Simulation summary

With r2SCAN, we obtain for AcPPd [I41md, no. 109] a volume per atom of 23 Å³/atom.

With r2SCAN, we obtain for ErO6TeTl3 [R-3c, no. 167] a volume per atom of 18 Å³/atom.

Calculations on BaHN [Ibam, no. 72] with r2SCAN+rVV10 yield a volume per atom of 18 Å³/atom.

Calculations on BC2ScTm [I4mm, no. 107] with r2SCAN yield a volume per atom of 13 Å³/atom.

Calculations on Ba3ScTe2Se3 [P63/mcm] with r2SCAN+rVV10 yield a volume per atom of 31 Å³/atom.

With r2SCAN+rVV10, we obtain for Ba3S2F2 [R-3m] a volume per atom of 27 Å³/atom.

In the lab, InLaO3 (Pnma) shows a volume of 13.97 Å³/atom (295 K, diffraction). With r2SCAN, we obtain for InLaO3 [Imma, no. 74] a volume per atom of 14 Å³/atom.

With r2SCAN, we obtain for C2NbTi [R-3m, no. 166] a volume per atom of 11 Å³/atom.

Calculations on Co2Ga3Ni [P-3m1, no. 164] with r2SCAN yield a volume per atom of 12 Å³/atom.

With r2SCAN+rVV10, we obtain for YGaSe2 [R-3m] a volume per atom of 26 Å³/atom.

Calculations on Heusler Co2SiTi with r2SCAN yield a volume per atom of 12 Å³/atom.

Experimentally, NaInSe2 (R-3m) has a volume of 23.79 Å³/atom (diffraction). With r2SCAN, we obtain for NaInSe2 [R-3m] a volume per atom of 24 Å³/atom.

Calculations on C2La2Te [C2/m, no. 12] with r2SCAN yield a volume per atom of 24 Å³/atom.

Calculations on BrLuTe [Pmmn, no. 59] with r2SCAN+D4 yield a volume per atom of 33 Å³/atom.

Calculations on CsO3Pa [Pm-3m, no. 221] with r2SCAN yield a volume per atom of 17 Å³/atom.

Calculations on CaAcSi [P63/mmc] with r2SCAN yield a volume per atom of 30 Å³/atom.

Experimentally, As2Ni (Pbca) has a volume of 16.03 Å³/atom (diffraction). Calculations on As2Ni [Pbca, no. 61] with r2SCAN yield a volume per atom of 16 Å³/atom.

With r2SCAN, we obtain for AsFGe4Zn [Pmma, no. 51] a volume per atom of 21 Å³/atom.

With r2SCAN+rVV10, we obtain for Ba5O11Te2 [Immm, no. 71] a volume per atom of 17 Å³/atom.

With r2SCAN, we obtain for Rh4SrTi6 [P4/nmm, no. 129] a volume per atom of 18 Å³/atom.

With r2SCAN+rVV10, we obtain for Sr3Sn4Se7 [C2] a volume per atom of 29 Å³/atom.

Calculations on Br6CaTi [P312, no. 149] with rev-vdW-DF2 yield a volume per atom of 31 Å³/atom.

Calculations on Au4Lu [I4/m, no. 87] with r2SCAN+rVV10 yield a volume per atom of 18 Å³/atom.

Calculations on BrO2Pb2Tl [Cmcm, no. 63] with HSE06+D3 yield a volume per atom of 27 Å³/atom.

With r2SCAN, we obtain for B2NaO4Rb [R32, no. 155] a volume per atom of 14 Å³/atom.

Calculations on BaLuSSn [Cmcm, no. 63] with r2SCAN yield a volume per atom of 29 Å³/atom.

With r2SCAN, we obtain for CsInO2 [P63/mmc, no. 194] a volume per atom of 17 Å³/atom.

With r2SCAN+rVV10, we obtain for HfLi2Sb2Zr [P-4m2, no. 115] a volume per atom of 23 Å³/atom.

With PBE, we obtain for CsCu4Au4 [P4/mmm] a volume per atom of 21 Å³/atom.

In experiments on Be2O4Si (R-3), the volume is 8.82 Å³/atom (diffraction). With PBEsol, we obtain for Be2O4Si [R-3, no. 148] a volume per atom of 9 Å³/atom.

Calculations on AuPbSn [P63mc, no. 186] with r2SCAN+rVV10 yield a volume per atom of 30 Å³/atom.

Calculations on BaGe3O9Zr [P-6c2, no. 188] with r2SCAN yield a volume per atom of 16 Å³/atom.